## Cs2RbNbOF5 in I4mm, (100) surface, 6.6 Å film
SevenNet-0 (machine-learned potential) results
surface energy per unit area: 0.09 J m-2

## epsilon-Fe3Ge
HSE06 hybrid DFT results
near-Fermi-level density of states (DOS, window half-width ≈ 0.2 eV): 0.300 states/eV per atom
spin polarization around the Fermi energy: -21.08 %
maximum spin magnetic moment on a single atom: 2.852 Bohr magnetons
measured: ordered moment 2 μB (hexagonal kagome, Mn3Sn type, for Fe)

## dugganite-type Pb3Mn3P2TeO14, neutral Te antisite on the Pb site (Te_{Pb}), 46-atom cell, from the pure elements
r2SCAN meta-GGA results
remark: not the ground state
formation enthalpy: 2.93 eV

## (100)-oriented orthorhombic CsYbI3 surface in Pnma, 8.6 Å film
DFT-LDA results
remark: doubtful: it includes the strain energy of another functional's geometry
surface energy per unit area: 0.24 J m-2

## monoclinic ordered Sn0.5Ge2.5C in Cm
r2SCAN meta-GGA results
lattice parameter along the a axis: 12.04 Å
unit cell dimension b: 3.708 Å
lattice parameter c: 6.505 Å

## Sr2PdAl in R3m, neutral Pd vacancy, 28-atom cell
r2SCAN+rVV10 results
near-Fermi-level density of states (DOS, window half-width ≈ 0.4 eV): 0.832 states/eV per atom

## MgLa2N2 in I4/mmm, (100) surface, 9.3 Å film
DFT (PBEsol) results
near-Fermi-level density of states (DOS, window half-width ≈ 0.2 eV): 0.554 states/eV per atom

## (100)-oriented orthorhombic Fe2CoNi3 surface in Cmmm, 3.5 Å film
r2SCAN+rVV10 results
near-Fermi-level density of states (DOS, window half-width ≈ 0.2 eV): 0.851 states/eV per atom
spin polarization around the Fermi energy: -64.30 %
maximum spin magnetic moment on a single atom: 3.205 Bohr magnetons

## Ir4Rh4Ni, (110)-oriented film, about 11 Å thick (on the ordered crystal's own axes), with Zn for the outermost Ir
r2SCAN meta-GGA results
near-Fermi-level density of states (DOS, window half-width ≈ 0.2 eV): 1.260 states/eV per atom

## (10-10)-oriented hexagonal Sr3RhIn3Sn2 surface in P-62m, 20.0 Å film
HISS results
remark: doubtful
near-Fermi-level density of states (DOS, window half-width ≈ 0.2 eV): 0.527 states/eV per atom

## monoclinic Cd4Hg3Te7 in Cm, S incorporated on the Te sublattice (S_{Te}) (site 1 of 7), 1 in 21
r2SCAN meta-GGA results
lattice parameter along the a axis: 8.002 Å
unit cell dimension b: 4.620 Å
lattice parameter c: 26.51 Å
average distance from the dopant site to its 4 nearest neighbors: 2.607 Å
ΔV/V (per-atom volumes): -1.487 %

## Ti3WRu2, (110)-oriented film, about 9 Å thick
DFT (PBEsol) results
lattice parameter along the a axis: 4.332 Å
unit cell dimension b: 9.333 Å
average distance from each atom to its closest neighbor: 2.585 Å
thickness between the outermost atoms: 6.460 Å

## orthorhombic Ba2NiPtGe6 in Amm2
PBEsol+DMFT results
maximum long-time d-shell magnetic moment in the paramagnetic phase: 0.033 Bohr magnetons
maximum equal-time d-shell moment: 0.975 Bohr magnetons
QP mass enhancement: 1.046

## (110)-oriented pyrite-type platinic oxide surface, 10.4 Å film
MACE-MPA-0 (machine-learned potential) results
surface energy per unit area: 1.37 J m-2

## (110)-oriented monoclinic FeCo2 surface in C2/m, 3.4 Å film
EAM (force field) results
surface energy per unit area: 2.15 J m-2

## KTaN2 in I-42d, neutral O interstitial, 32-atom cell, from the pure elements
TM results
remark: doubtful: it includes the strain energy of another functional's geometry
formation enthalpy: -0.93 eV

## trigonal ordered Mg0.125Cd0.875S in P3m1, Ag incorporated on the Cd sublattice (Ag_{Cd}) (site 2 of 3), 1 in 14
DFT (PBEsol) results
remark: doubtful
calculated widest gap in the density of states around EF: 1.071 eV

## SrPt2GaAl in I-4m2, Ni substituting for Pt, 1 in 10
HSE06 hybrid DFT results
near-Fermi-level density of states (DOS, window half-width ≈ 0.4 eV): 0.389 states/eV per atom

## monoclinic ordered NiSe1.5S0.5 in C2/m, two-dimensional (2D) nanosheet, 2 layers
HSE06+D3(BJ) results
calculated band gap: 0.00 eV

## γ-elemental iron, Pt substitutional (Pt_{Fe}), 1 in 27
optB88-vdW results
remark: doubtful: it includes the strain energy of another functional's geometry
substitution energy: -0.62 eV

## rhombohedral Ta4Nb2VC7 in R3m
optB88-vdW results
near-Fermi-level density of states (DOS, window half-width ≈ 0.4 eV): 0.381 states/eV per atom

## orthorhombic PbSn3Te4 in Cmmm, As incorporated on the Te sublattice (As_{Te}) (next to 2 Pb and 4 Sn), 1 in 16
rev-vdW-DF2 results
calculated energy separation between the highest filled and lowest empty states: 0.000 eV

## (11-20)-oriented rhombohedral Si4C3Sn surface in R3m, 6.6 Å film
DFT (PBEsol) results
surface energy per unit area: 1.46 J m-2

## (11-20)-oriented rhombohedral FePd3 surface in R-3m, 5.4 Å film
DFT-LDA results
magnetic moment per atom: 0.99 μB/atom

## SrMgSe2 in R-3m, (11-20) surface, 10.3 Å film
HSE06 hybrid DFT results
electron affinity χ: 2.41 eV

## HgIn4P4S in R3m, (11-20) surface, 8.3 Å film
HSE06 hybrid DFT results
calculated min. direct gap: 2.025 eV

## orthorhombic ordered Cd0.5Zn0.5S in Pmc21
HSE06 hybrid DFT results
calculated min. direct gap: 2.596 eV

## monoclinic Ga4AlN3P2 in C2
HISS results
calculated band gap: 2.93 eV

## orthorhombic Sc2SiS in Cmcm
HISS results
near-Fermi-level density of states (DOS, window half-width ≈ 0.4 eV): 0.374 states/eV per atom

## cubic MgZrRhIn in F-43m
LDA+SOC results
formation energy: -0.52 eV per atom

## TaNbW2 in P4/mmm
r2SCAN+SOC results
formation energy: -0.06 eV per atom

## monoclinic VSn3SSe7 in Cm, two-dimensional (2D) nanosheet, 2 layers
DFT-LDA results
magnetic moment per atom: 0.00 μB/atom